TbTl7 (space group Fm-3m) by r2SCAN → E_f -0.1 eV per atom
Na3Ir4Ge4 (space group I-43m) by PBEsol → electrical resistivity at 300 K 93 μΩ-cm
lead(II) iodide (PbI2) (space group P42/nmc) by r2SCAN+rVV10 → crystallographic density Dx 6.17 g/cm3, formation energy with respect to competing phases 104 meV per atom, atomisation energy per atom 2.63 eV per atom [expt.: PbI2 (CdI2 type, P-3m1): density = 6.211 g/cm³ (X-ray density); PbI2 (P-3m1): cohesive energy = 1.97 eV per atom]
BeICl (space group Cmmm), carriers: holes by a thermal average over PBEsol's bands (fitted to HSE06's, with spin-orbit coupling) → conductivity effective mass of holes from the HSE06 band structure 1.455 m_e
Ga2OSe2 (space group P-3m1) by HSE06 → calculated bandgap energy 3.0 eV
BaSr2Br5Cl (space group Pm) by r2SCAN → E_f -2.5 eV per atom
LuYTe3 (space group R-3) by r2SCAN+rVV10 → calculated EP at the smallest direct gap 1.70 eV, calculated blueshift of the optical absorption onset from the electronic band gap 0.26 eV
Sr2NiTiO6 (space group Fm-3m) by r2SCAN+rVV10 → magnetic moment 0.0 μB/atom
Ca3Ru(CN)4 (space group P-1) by r2SCAN+rVV10 → crystallographic density Dx 3.01 g/cm3, atomisation energy per atom 5.92 eV per atom
Na4ZnPCl3 (space group P4/nmm) by an independent-particle absorption spectrum (r2SCAN+rVV10, shifted to HSE06's gap) → refractive-index anisotropy at 589 nm 0.124, n at 589 nm 2.13, calculated blueshift of the optical absorption onset from the electronic band gap 0.33 eV
RbCaRhH6 (space group F-43m) by r2SCAN → crystallographic density Dx 3.38 g/cm3, formation energy with respect to competing phases 42 meV per atom, atomisation energy per atom 2.95 eV per atom
Nb2BiH2Te (space group R3m) by PBE → magnetic moment 0.0 μB/atom
LiSc2Be6P6 (space group P-31m) by r2SCAN → crystallographic density Dx 2.65 g/cm3, formation energy with respect to competing phases -3 meV per atom, atomisation energy per atom 4.29 eV per atom, density of states at the Fermi level 0.19 per eV per atom
Na3RhSi (space group P4/nmm) by r2SCAN → width of the photon-energy interval showing hyperbolic behaviour 0.00 eV, C* 9, L* 78, a* (redness/greenness) 6, color coordinate b* 7, lowest plasma energy ħω_p over all polarisations 2.94 eV
LiMgIrAl (space group F-43m) by r2SCAN → ρph(300 K) along the best-conducting direction (r2SCAN) 9.34 μΩ-cm, maximum-to-minimum directional resistivity ratio from the r²SCAN functional 1, Ziman resistivity ρe-ph at T = 77 K (r²SCAN) 1.59 μΩ-cm, temperature coefficient of resistivity (TCR) due to electron-phonon scattering at 300 K, calculated with r2SCAN 0.37 % per K, Drude mean free time of electrons at 300 K from the r2SCAN functional 11.5 fs, r2SCAN plasma frequency 6.76 eV
Ba3Sc2O5Te (space group P4/mmm) by r2SCAN → electron DOS mass 0.878 m_e, electron effective mass in the lightest direction 0.401 m_e, maximum directional electron effective mass 0.817 m_e, CB to CB+1 separation ΔE at the CBM k-point 1.75 eV, hole density-of-states effective mass 5.092 m_e, mh* along the lightest direction 0.526 m_e
rubidium tribromide (RbBr3) (space group Pnma) by r2SCAN, of the electrons alone, at long wavelengths → refractive index (RI) 1.849, optical anisotropy Δn 0.450
K2GaAlTe4 (space group I-42m) by G₀W₀@r2SCAN (with r2SCAN's spin-orbit coupling added) → calculated minimum direct band gap (G0W0+SOC) 3.14 eV, calculated difference between the direct and fundamental band gaps (G0W0+SOC) 0.48 eV
Mg3Ag (space group Fm-3m) by r2SCAN → crystallographic density Dx 3.83 g/cm3, formation energy with respect to competing phases 46 meV per atom, atomisation energy per atom 2.08 eV per atom, density of states at the Fermi level 0.25 per eV per atom
rubidium niobate (RbNbO3) (space group R3m) by PBEsol → magnetic moment 0.0 μB/atom
L21 Ru2NbAl by PET-OMAD → (∂P/∂T)_V at 300 K (MLIP) 4.43 MPa/K
Pr2MgAg3Au4 (space group R-3m) by r2SCAN → crystallographic density Dx 10.91 g/cm3, density of states at the Fermi level 0.448 per eV per atom
YbNiH3 (space group Pm-3m) by r2SCAN → ρph(300 K) along the best-conducting direction (r2SCAN) 5.38 μΩ-cm, maximum-to-minimum directional resistivity ratio from the r²SCAN functional 1, Ziman resistivity ρe-ph at T = 77 K (r²SCAN) 0.49 μΩ-cm, phonon-limited temperature coefficient of resistivity α (300 K) 0.67 % per K, Drude mean free time of electrons at 300 K from the r2SCAN functional 56.6 fs, r2SCAN plasma frequency 4.01 eV
Sc2HfSe4 (space group P2/m) by r2SCAN+rVV10 → V/N 22 Å³ per atom
Cs2AuP (space group Cmcm) by DD-r2SCANH with spin-orbit coupling → calculated bandgap energy 1.5 eV
Na5LuW4O16 (space group C2/m) by r2SCAN → low-frequency dielectric constant 7
K2ThMo3O12 (space group C2/c) by r2SCAN → crystallographic density Dx 4.72 g/cm3, formation energy with respect to competing phases -5 meV per atom, atomisation energy per atom 5.82 eV per atom [expt.: density = 4.75 g/cm³ (monoclinically distorted scheelite, experimental)]
lead fluoroberyllate (PbBeF4) (space group I41/a), temperature: 300 by Boltzmann equation in PET-MAD, on a structure that the potential relaxed and DFT didn't → relative coherence contribution to the lattice thermal conductivity at 300 K (BTE, machine-learned potential) 32 %, 4-phonon scattering normalised by total scattering for heat-transporting modes at 300 K (phonon Boltzmann equation, MLFF) 17 %, phonon mean-free-path at a normalised accumulated thermal conductivity of 0.5 at 300 K (Peierls–Boltzmann equation, ML interatomic potential) 2.5 nm
HfSiS (space group P4/nmm) by PBEsol → electrical resistivity at 300 K 16 μΩ-cm [expt.: resistivity = 33 μΩ cm (PbFCl-type tetragonal, single crystal, in the basal plane, 300 K, electrical transport)]
CsB6 (space group Pm-3m) by r2SCAN → E_f 0.1 eV per atom
LiBa2AgH6 (space group P4/mmm) by HSE06 → calculated smallest valence-to-conduction band separation at the same k-point 1.47 eV, crystallographic density Dx 4.88 g/cm3, formation energy with respect to competing phases 32 meV per atom
VAlB4 (space group Immm) by a learned potential, Reuss's bound at 300 K, on a structure that the potential relaxed and DFT didn't → Reuss-averaged bulk modulus BR at 300 K (ML potential) 215.1 GPa